First-principles data

| Formula | Symmetry | System | Method | Remark | Result | measured |
|---|---|---|---|---|---|---|
| trigonal MgMnTe₂ | P3m1 | - | DFT-PBE | not the ground state | largest atomic spin magnetic moment 4.351 μ_B | - |
| BN | F-43m | +3% uniaxial strain along [111] | DFT-PBEsol | - | calculated E_g^dir 7.850 eV | BN (hexagonal (layered), P63/mmc): smallest direct gap 6.42 eV (film, 300 K, photocurrent excitation spectroscopy) |
| LaCd4 | I4/mmm | - | DFT (r2SCAN) | - | density of states within about 0.2 eV of the Fermi energy 0.706 states/eV per atom | - |
| monoclinic TiMo₃C₄ | C2/m | (001) biaxial strain, ε = -1% | PET-OMAD-S (machine-learned potential) | - | average volume per atom 9.9 Å3/atom | - |
| ScGe2NbO8 | I-4 | - | DFT-PBE | doubtful | hole effective mass (harmonic mean over directions) 2.489 m_e | - |
| orthorhombic MgSc₂SnO₆ | Imm2 | - | DFT (r2SCAN) | - | average volume per atom 12.0 Å3/atom | - |
| tetragonal TlGaTeSe | P4/mbm | - | MACE-MPA-0 (machine-learned potential) | - | maximum zone-centre phonon frequency ω_max of the modelled cell 230.4 cm^-1; energy relative to the Ima2 ordering -7.795 meV per atom | - |
| W2S3Se | Cm | +1% biaxial strain in the (100) plane | DFT (r2SCAN) | - | calculated electronic band gap 0.95 eV | - |